First-principles data

YScIn2N4 in P4mm, +2% biaxial strain in the (001) plane by r2SCAN meta-GGA → lowest q = 0 optical phonon frequency ν_opt (minus sign if imaginary) -32.49 cm⁻¹
half-Heusler titanium nickel tin in F-43m by GGA-PBEsol → average volume per atom 16.9 Å³/atom; vs lab value: volume = 17.44 Å³/atom (diffraction)
antifluorite lithium oxide, +4.5% [001]/[110] shear strain by optB88-vdW → computed electronic band gap 5.32 eV; vs lab value: unstrained Li2O (Fm-3m): band gap = 8.0 eV
hexagonal Zr2Se in P63/mmc by PET-OMat-S (machine-learned potential) → lowest q = 0 optical phonon frequency ν_opt (minus sign if imaginary) 86.07 cm⁻¹
tetragonal InGa2P2As in I-4m2 by vdW-DF3-opt2 (remark: doubtful: it includes the strain energy of another functional's geometry) → enthalpy of formation -0.29 eV atom⁻¹
Ba2Ca6Zn3Ag in I4mm by GGA-PBEsol → bulk modulus 24 GPa
tetragonal V2Sn in I4/mmm, 6 GPa by r²SCAN-L → average volume per atom 15.2 Å³/atom
AuInS2 in P-4m2 by PET-OMat-S (machine-learned potential) (remark: without LO-TO splitting) → highest-frequency Γ mode without LO–TO splitting 271 cm⁻¹